Computed values

Compound & Space group & Case & measured & Functional & Remark & Result \\
\hline
AlCuMg2S4 & I-42m & - & - & MACE-MPA-0 (machine-learned potential) & - & shear modulus (Hill average) 23.54 GPa; Young's modulus (Hill average) 62.76 GPa; elastic constant C11 79.47 GPa; elastic constant C12 53.14 GPa; elastic constant C13 53.80 GPa; elastic constant C33 84.81 GPa \\
K2BaPtO4 & I-4m2 & - & - & HSE06 & doubtful: it includes the strain energy of another functional's geometry & energy of formation -1.40 eV per atom \\
Cr2GaN & R3m & - & Cr2GaN (P63/mmc): ordered moment = 1.56 μB (for Cr, 6 K, neutron powder diffraction) & PBEsol & - & density of states within about 0.2 eV of the Fermi level 0.950 states/eV per atom; mean Fermi velocity 2.342 10⁵ m/s; spin polarisation near the Fermi level 9.36 %; largest spin moment on one atom 0.302 μB; energy relative to the P63/mmc structure 27.14 meV/atom \\
Ba3OS4Si & R3m & at 1 GPa & - & MVS & - & theoretical smallest direct gap 3.552 eV \\
RhPdIn2 & P4/mmm & started as P4/mmm (form 2) & - & PBEsol & - & volume 16.7 Å³ per atom \\
S5Ta2 & Cmmm & - & - & SCAN & - & density of states within about 0.2 eV of the Fermi level 0.511 states/eV per atom \\
MoPt2 & Immm & +2% biaxial strain in the (010) plane, other dimensions held & - & optB88-vdW & - & density of states within about 0.2 eV of the Fermi level 0.654 states/eV per atom; mean Fermi velocity 4.982 10⁵ m/s \\
PdNO2F6 & Cmmm & - & - & SOGGA & doubtful: it includes the strain energy of another functional's geometry & energy of formation -0.89 eV per atom \\
FrMnSb & P4/nmm & - & - & PBEsol & - & theoretical smallest direct gap 0.565 eV \\
CeNi & Cmcm & - & - & PBEsol & - & transverse speed of sound in a polycrystal 1.035 km/s; elastic Debye temperature 130.9 K \\
Al2LuPd5 & I4/mmm & - & - & PBEsol & - & density of states within about 0.2 eV of the Fermi level 0.250 states/eV per atom \\
HgPbSe2 & P-3m1 & - & - & mTASK & doubtful: so small a gap may close between the k-points & theoretical band gap 0.05 eV \\
AsS2SnY4 & P2/m & on the lattice of Y4SnSbS2 & - & PBEsol & - & elastic Debye temperature 319.5 K \\
tongbaite (chrome carbide) & - & at 3 GPa & - & HSE06 & - & density of states within about 0.4 eV of the Fermi level 0.380 states/eV per atom \\
AsKMn & P4/nmm & on the lattice of BaMnAs & unstrained AsKMn (P4/nmm): ordered moment = 4.03 μB (powder, for Mn, 14 K, neutron diffraction) & rev-vdW-DF2 & - & density of states within about 0.2 eV of the Fermi level 0.755 states/eV per atom; spin polarisation near the Fermi level -32.66 %; largest spin moment on one atom 1.961 μB \\
PtSe6SnZr & P-31m & - & - & PET-MAD-S 1.6 (machine-learned potential) & doubtful: it includes the strain energy of another functional's geometry & energy relative to the P312 order -53.39 meV/atom \\
Al3NbRu3Ti & Pmm2 & - & - & PBEsol & - & volume 14.6 Å³ per atom \\
Na2O4ScTi & P2/m & +2.4% biaxial strain in the (001) plane & - & TASK & - & largest spin moment on one atom 0.914 μB \\
Al5CuIrMo & P3m1 & - & - & rev-vdW-DF2 & doubtful: it includes the strain energy of another functional's geometry & energy of formation -0.33 eV per atom \\
AlS2Sc4Se & P2/m & - & - & HSE12s & - & volume 19.3 Å³ per atom \\
FeHgPt6 & P4/mmm & on the lattice of FePt6Zn & - & rSCAN & - & net moment 0.58 μB per atom \\
AgFeO4 & I-4 & +1.6% biaxial strain in the (100) plane & - & LDA & - & theoretical band gap 0.00 eV \\
CaO8Pd4 & R-3m & +1.5% biaxial strain in the (0001) plane & - & r2SCAN & - & strain normal to the (0001) plane -1.763 % \\
hafnium diselenide (HfSe2) & P42/nmc & - & - & r2SCAN+rVV10 & - & mean electron mass 0.45 electron masses \\